DFT results

At the PBEsol level, HfZr2Cr (space group Pmmm) (-3% biaxial strain in the (010) plane) shows a net spin moment of 0.47 Bohr magnetons per atom. According to PBEsol, Pb4HfZrSn2O12 (space group Amm2, no. 38) (+1% isotropic strain within the (100) plane) has an atomic volume of 14.2 Å³/atom. At the r2SCAN+rVV10 level, VSn2S5Se (space group P3m1, no. 156) (-2.4% uniaxial strain parallel to [1-100]) shows a net spin moment of 0.12 Bohr magnetons per atom. At the r2SCAN level, Y2PN (space group P4/mmm, no. 123) shows a bulk modulus B0 of 112 GPa. According to WC, Fe3CoPt4Ni4 (space group Pmm2, no. 25) has a density of states N(E) averaged over approximately EF ± 0.4 eV of 0.930 states/eV per atom, a spin polarisation in the vicinity of the Fermi level of -50.39 % and a maximum spin magnetic moment on a single atom of 3.069 μ_B. According to revPBE, tetragonal PdO (space group P42/mmc) has an atomic volume of 13.3 Å³/atom. As measured, PdO (P42/mmc) has a volume of 12.23 Å³/atom (diffraction). According to MACE-MPA-0 (machine-learned potential), HfWZr2S8 (space group C2/m, no. 12) has a bulk modulus B0 of 41 GPa. According to PBE, MgCdS2 (space group P3m1, no. 156) has a lattice constant a of 4.118 Å, a c-axis lattice parameter of 6.663 Å, a ρ_calc of 3.409 g/cm3, a ⟨dNN⟩ of 2.493 Å, a shortest S nearest-neighbour distance of 2.471 Å and a longest S–neighbour distance in the first coordination sphere of 2.561 Å. At the LDA level, BaSrHfZrO6 (space group Pmmm) (+1% uniaxial strain along [001], other dimensions held) shows a CBM effective mass of 0.47 m_0. According to PBEsol, PbGe (space group F-43m, no. 216) has an atomic volume of 32.8 Å³/atom. According to r2SCAN, Co3Ag (space group Pmmm, no. 47) (+1.5% isotropic strain within the (001) plane) has a density of states N(E) averaged over approximately EF ± 0.2 eV of 0.846 states/eV per atom, a Fermi velocity averaged over the Fermi surface of 3.604 10⁵ m/s, a spin polarisation in the vicinity of the Fermi level of -68.12 % and a maximum spin magnetic moment on a single atom of 1.964 μ_B. According to SevenNet-0 (machine-learned potential), InGaSeTe (space group Fmmm, no. 69) (+3.6% uniaxial strain parallel to [100]) has an atomic volume of 29.9 Å³/atom. According to rev-vdW-DF2, SnWSe4 (space group P2/m, no. 10) has a lattice constant a of 5.804 Å, a unit-cell edge length b of 3.585 Å, a c-axis lattice parameter of 6.923 Å, a ρ_calc of 7.140 g/cm3, a ⟨dNN⟩ of 2.581 Å and a ∠(a, c) of the conventional cell of 93.09 degrees. According to HSEsol, Zn6S3SeTe2 (space group P3m1, no. 156) has a calculated minimum direct energy gap of 1.341 eV. At the MS2 level, Zr2Fe (space group I4/mcm) (+3.38% shear strain between [001] and [110]) shows a density of states N(E) averaged over approximately EF ± 0.2 eV of 0.813 states/eV per atom, an E_strain of 1.991 meV/atom and a tangential stress of 1.143 GPa. At the PBE level, B2 RuNb (space group Pm-3m) shows a density of states N(E) averaged over approximately EF ± 0.2 eV of 1.619 states/eV per atom and a Fermi velocity averaged over the Fermi surface of 3.278 10⁵ m/s. At the r2SCAN level, LiMn3Ni2O8 (space group Imm2, no. 44) shows a maximum spin magnetic moment on a single atom of 4.280 μ_B. According to PBEsol, calcium chromite (space group Fd-3m, no. 227) (FM) has an atomic volume of 11.5 Å³/atom. Measurements on CaCr2O4 (Pmmn) find a volume of 11.79 Å³/atom (diffraction). According to r2SCAN, WGeSi (space group Pm, no. 6) (remark: doubtful: it includes the strain energy of another functional's geometry) has an enthalpy of formation of -0.06 eV per atom. According to PBE+U, Sr3VCr2O9 (space group P63/mmc, no. 194) has an atomic volume of 12.1 Å³/atom. At the PBE level, TaWO4 (space group Cmmm, no. 65) shows a density of states N(E) averaged over approximately EF ± 0.2 eV of 0.431 states/eV per atom. At the MACE-MPA-0 (machine-learned potential) level, AgPd2Sn (space group F-43m, no. 216) shows an enthalpy of formation of -0.26 eV per atom. At the PBE level, NbO (space group Pm-3m) (+1% biaxial strain in the (001) plane) shows an atomic volume of 13.1 Å³/atom. Experimentally, unstrained NbO (Pm-3m) has a volume of 12.44 Å³/atom (diffraction). According to HSE06, wurtzite SiGe (+1.2% isotropic strain within the (0001) plane) has a calculated minimum direct energy gap of 0.883 eV.